First-principles data

| Compound | Space group | Case | measured | Theory | Remark | Result |
|---|---|---|---|---|---|---|
| YRuO4 | P21/c, no. 14 | - | - | r2SCAN, with HSE06's ε∞ | - | highest vibration at Γ, with the longitudinal shift 779 cm⁻¹; largest principal refractive index 2.78 |
| orthorhombic tungsten(IV) oxide | - | temperature: 300 | - | DFT (r2SCAN) | - | lattice thermal conductivity in its best direction at 300 K by the Boltzmann equation in r2SCAN 30.78 W/(m K); mean lattice thermal conductivity with one isotope of each element at 300 K by the Boltzmann equation in r2SCAN 26.83 W/(m K); share of the heat-carrying phonons' scattering that is by four-phonon collisions at 300 K by the Boltzmann equation in r2SCAN 1.3 %; free path beyond which half of the heat is carried at 300 K by the Boltzmann equation in r2SCAN 148.7 nm; lattice thermal conductivity along a at 300 K by the Boltzmann equation in r2SCAN 30.78 W/(m K); lattice thermal conductivity along b at 300 K by the Boltzmann equation in r2SCAN 27.34 W/(m K) |
| K2HfTe2Cl | P63/mmc, no. 194 | - | - | r2SCAN+rVV10 | - | density 5.09 g/cm³; energy above competing phases 50 meV/atom; cohesive energy 3.91 eV/atom; states at Fermi level 0.21 per eV per atom |
| Al9Bi2Sb9 | R3m, no. 160 | - | - | DFT (r2SCAN) | - | magnetic moment 0.00 μB/atom |
| CsRb3Ir4Ta4O24 | C2, no. 5 | - | - | DFT (r2SCAN) | - | density 6.85 g/cm³; energy above competing phases 15 meV/atom; cohesive energy 5.56 eV/atom |
| orthorhombic antiperovskite Ba3GeO | - | - | band gap 0.58 eV (orthorhombic inverse perovskite, ceramic, 300 K, diffuse reflectance) | DFT (r2SCAN) | - | calculated band gap 0.50 eV |
| (100)-oriented WMo2Sb4AsTe2 surface | I4/mmm, no. 139 | - | - | r2SCAN+rVV10 | may be polar | surface energy 1.34 J/m2 |
| (221)-oriented cubic titanium trialuminide surface | - | - | - | DFT-PBEsol | - | work function 4.26 eV |
| Pd4Cu3H3 | I4mm, no. 107 | - | - | r2SCAN+rVV10 | - | volume 10.1 Å³/atom |
| yttrium molybdate | C2/c, no. 15 | - | Y2Mo3O12 (phase not stated): optical gap 4.1 eV (undoped, sol-gel sample, absorbs water, optical absorption) | hybrid DFT (HSE06) | - | calculated least direct gap 4.68 eV; calculated band gap with spin-orbit coupling 4.63 eV |
| Y2ZrBeB5 | P-6m2 | spin-orbit: if heavy | - | r2SCAN with the coupling to phonons | - | Sommerfeld coefficient γ in r2SCAN, with any correction for spin-orbit coupling 10.22 mJ/(mol K²) |
| RuInGa2 | Pmn21 | - | - | hybrid DFT (HSE06) | - | calculated band gap 0.71 eV |
| Ni2InGa | P-6m2 | - | - | DFT (r2SCAN) | - | formation energy -0.27 eV/atom |
| (10-1)-oriented ScTiO3 surface | Cc, no. 9 | - | - | DFT (r2SCAN) | - | surface energy 1.38 J/m2 |
| baria | P63/mmc, no. 194 | - | BaO (Fm-3m): highest zone-centre phonon 146 cm⁻¹ (infrared TO mode) | DFT (r2SCAN) | without LO-TO splitting | highest zone-center phonon 252 cm-1 |
| (010)-oriented CsNbO2F2 surface | Pc, no. 7 | - | - | DFT (r2SCAN) | - | ionization potential 4.36 eV |
| TiNbS2 | Imm2, no. 44 | - | - | DFT-PBEsol | - | shear modulus 116 GPa; Young's modulus 286 GPa |
| LiBaTe2 | P4/nmm, no. 129 | - | - | r2SCAN+rVV10, for the best-conducting or the mean polarisation | - | energy of the lowest plasmon for the best-conducting or the mean polarisation 2.11 eV |
| Ca2AlGeO6 | Fm-3m | (211) surface | - | r2SCAN+rVV10 | - | surface energy 1.61 J/m2 |
| SrCa6Pd3O12 | P1, no. 1 | - | - | r2SCAN with the gap of HSE06, with independent particles | - | film's extinction coefficient k at 193 nm 1.15; film's refractive index n at 193 nm 2.28 |
| Tl4BaSe7 | Pmn21 | - | - | r2SCAN+rVV10 | - | formation energy -0.59 eV/atom |
| RbGdTi2O6 | Cmc21, no. 36 | - | - | HSE06, on the structure from r2SCAN | - | electronic permittivity 4.73 |
| (010)-oriented ZnSiSbAs surface | Cc, no. 9 | - | - | DFT (r2SCAN) | - | surface energy 0.65 J/m2 |
| Mg2Hg | P4/nmm | - | - | DFT (r2SCAN) | - | lowest plasma frequency of any direction 6.62 eV; highest plasma frequency of any direction 7.66 eV; plasma frequency along a 7.66 eV; plasma frequency along b 7.66 eV; plasma frequency along c 6.62 eV; root-mean-square Fermi velocity 10.91 10⁵ m/s |
| ScTi3C4 | Pm-3m, no. 221 | - | - | DFT (r2SCAN) | - | formation energy -0.77 eV/atom |
| (100)-oriented CoMn3N4 surface | Pm-3m, no. 221 | - | - | DFT (r2SCAN) | - | surface energy 0.92 J/m2 |
| Na5Ca3Pd | P-62m, no. 189 | - | - | r2SCAN, for the best-conducting or the mean polarisation | - | energy of the lowest plasmon for the best-conducting or the mean polarisation 7.25 eV |
| zinc molybdenum oxide | P-1, no. 2 | - | optical gap 3.96 eV (roughly, as the cut-off of a 2 mm thickness, at an unstated temperature, by optical transmission, on a single crystal) | DFT (r2SCAN) | - | calculated band gap 3.90 eV |
| Ba4LaLuGa2O10 | P-1, no. 2 | temperature: 300 | - | Boltzmann equation in PET-MAD, on a structure that the potential relaxed and DFT didn't | - | share of the lattice thermal conductivity that is tunnelling between modes at 300 K by the Boltzmann equation in a learned potential 37.74 %; share of the heat-carrying phonons' scattering that is by four-phonon collisions at 300 K by the Boltzmann equation in a learned potential 9.3 %; free path beyond which half of the heat is carried at 300 K by the Boltzmann equation in a learned potential 10.1 nm; lattice thermal conductivity along a at 300 K by the Boltzmann equation in a learned potential 1.28 W/(m K); lattice thermal conductivity along b at 300 K by the Boltzmann equation in a learned potential 1.20 W/(m K); lattice thermal conductivity along c at 300 K by the Boltzmann equation in a learned potential 1.26 W/(m K) |
| Cr16O25 | P-3, no. 147 | - | - | r2SCAN+U | - | bulk modulus 186 GPa |
| PtZn4 | Cmcm | - | - | DFT (r2SCAN) | - | magnetic moment 0.00 μB/atom |
| In2AlN3 | Cmc21, no. 36 | - | - | r2SCANh | - | static dielectric constant 10.5 |